DFT results

| Crystal | Symmetry | Case | Theory | Volume [Å³ per atom] | experiment |
|---|---|---|---|---|---|
| monoclinic GeSe₂ | P2₁/c, #14 | - | HSE06+D3 | 29 | - |
| monoclinic Pd₂Pt₂CoNi | P2₁/m, #11 | superlattice, 2/2 stacking | EAM (force field) | 14 | - |
| orthorhombic ordered AlSe₀.₅S₀.₅ | Cmmm, #65 | superlattice, 3/3 stacking | r²SCAN | 19 | - |
| rhombohedral Hf₂CTe | R3m, #160 | - | MACE-MPA-0 (machine-learned potential) | 17 | - |
| hexagonal ordered Zr₀.₅Ti₀.₅Te | P6̄m2, #187 | superlattice, 1/1 stacking | WC | 22 | - |
| trigonal YBiO₃ | P3m1, #156 | superlattice, 1/1 stacking | SevenNet-0 (machine-learned potential) | 15 | - |
| tetragonal PtCo₄ | I4/m, #87 | - | MACE-MPA-0 (machine-learned potential) | 12 | - |
| rhombohedral NbSe₂ | R3̄m, #166 | - | r2SCAN+D3(BJ) | 22 | NbSe2 (P-6m2): volume 22.24 Å³/atom (diffraction) |
| tetragonal MgIr₂CoC | P4/mmm, #123 | - | GGA-PBEsol | 12 | - |
| Sc2Pt2Pd2ZnCd | P-4m2 | 1 + 1 superlattice | GGA-PBEsol | 16 | - |
| orthorhombic RhSnPb | Pba2, #32 | superlattice, 2/2 stacking | GGA-PBEsol | 21 | - |
| tetragonal La₄MgAgPb₂ | P4/nmm, #129 | superlattice, 2/2 stacking | HSE | 31 | - |
| tetragonal MgAl₂S₄ | I4̄, #82 | - | TPSS | 22 | MgAl2S4 (Pnma): volume 19.10 Å³/atom (diffraction) |
| hexagonal ordered HfNbCSe₀.₅S₀.₅ | P6̄m2, #187 | superlattice, 1/1 stacking | GGA-PBEsol | 14 | - |
| monoclinic ordered Zr₀.₅Ti₀.₅SeS | P2/m, #10 | superlattice, 2/2 stacking | r2SCAN+D3(BJ) | 22 | - |
| orthorhombic NbMoW₆ | Pmmn, #59 | superlattice, 2/2 stacking | r²SCAN | 16 | - |